crystal	symmetry	lab value	theory	result
Ba3Ca12Mg	P4/mmm, no. 123	-	DFT-r2SCAN	reflectance (450 nm) 55 %; reflectance (550 nm) 67 %; reflectance (633 nm) 71 %; reflectance (650 nm) 70 %
CaYMgGa	F-43m, no. 216	-	DFT-HSE06	theoretical band gap 0.00 eV
Sc6CoNi2	Immm	-	DFT-r2SCAN	mean Bader basin volume (Sc) 14.0 Å³; mean Bader basin volume (Co) 32.0 Å³; mean Bader basin volume (Ni) 23.9 Å³
RbInSnAs2	C2/m, no. 12	-	r2SCAN+rVV10 shifted to the HSE06 gap	refractive index at 589 nm (at 16° from c) 3.65; refractive index at 589 nm (along b) 5.18; refractive index at 589 nm (at 16° from a) 5.80
La2Au3Ga4Sn	P-4m2	-	DFT-r2SCAN	unscreened plasma energy of free electrons 4.59 eV; least unscreened plasma energy over polarisations 2.94 eV; lowest plasmon 12.88 eV; plasmonic quality −ε1/ε2 at 633 nm 0.09; sunlight absorbed by an opaque piece 40 %; daylight through a 10 nm film 22 %
La4Ir2Ge	I-42d, no. 122	-	DFT-r2SCAN	states at Fermi level with spin-orbit coupling 0.74 per eV per atom
Ba2CoGe2O7	P-421m	ordered moment 2.7 μB (melilite type, orthorhombic Cmm2 description, single crystal, for Co, 4 K, spherical neutron polarimetry)	DFT-HSE06	sizes of the largest moments within atomic spheres (Co) 2.53 μB
TaFe4Ir	F-43m, no. 216	-	DFT-r2SCAN	permittivity at 633 nm (ε1) 1.7; permittivity at 633 nm (ε2) 32
Ba3Ag9Al2	Immm	-	DFT-r2SCAN	reflectance (450 nm) 57 %; reflectance (550 nm) 61 %; reflectance (633 nm) 63 %; reflectance (650 nm) 64 %
ZrTiGe2Sb2	P4mm, no. 99	-	DFT-r2SCAN	field gradient Vzz (Zr) -0.77 ×10²¹ V/m²; field gradient's asymmetry (Zr) 0.00; quadrupole coupling size (Zr) 3.27 MHz; highest NQR line (Zr) 0.982 MHz; field gradient Vzz (Ti) -1.96 ×10²¹ V/m²; field gradient's asymmetry (Ti) 0.00
Sr4YZn5	P4/mmm, no. 123	-	DFT-r2SCAN	mean Bader charge (Sr) 1.22 e; mean Bader charge (Y) 1.48 e; mean Bader charge (Zn) -1.27 e
MnO2	R-3m, no. 166	MnO2 (rutile, P42/mnm): ordered moment 2.34 μB (for Mn, neutron scattering)	r2SCAN+U+rVV10	site moments (Mn) 2.70 μB; site moments (O) -0.04 μB
LaCo2B2N	I4/mmm	-	DFT-r2SCAN	interband ε2 (0.5 eV) 17; interband ε2 (0.75 eV) 34; interband ε2 (1 eV) 28; interband ε2 (1.25 eV) 27; interband ε2 (1.5 eV) 26; interband ε2 (2 eV) 21
AgSb6Te10	R-3m	-	r2SCAN+rVV10	states at Fermi level with spin-orbit coupling 0.28 per eV per atom
Ti5Te	Cmmm, no. 65	-	DFT-r2SCAN	bulk modulus 107 GPa
FeGaGe	Fddd, no. 70	-	DFT-r2SCAN	net moment 0.00 μB/atom